formula; space group; system; observed; functional; result
Sr2MgTeO6; I4/m; -; -; a hybrid's calculation of manganese's light (HSE06 ΔSCF on r²SCAN+U's structure, scaled to measurement); emission energy Eem of Mn²⁺ 1.98 eV
orthorhombic neodymium cobaltite; Pnma, No. 62; -; bulk modulus 165 GPa (295 K, lattice parameters under high pressure); r²SCAN; bulk modulus K 198 GPa
BeThN2; Pna2_1, No. 33; -; -; r²SCANh; atomic volume 13.0 Å³ per atom
HfWN2; P6_3/mmc, No. 194; O at infinite dilution; -; r²SCAN; "solution energy of O on the N site -1.84 eV; enthalpy of solution of O substituting for N at the solubility limit 2.60 eV; O_N defect relaxation volume ΔV_rel 0.7 Å³"